Calculated properties

1. GeSi5 (100) [Imm2, No. 44], 5.8 Å film, hydrogen-capped: PBE0@PBE ionization energy 5.53 eV
2. ZnO (10-10), 11.4 Å film: r2SCAN ionization energy 5.88 eV; vs observed: ionisation energy 7.82 eV ((10-10) face)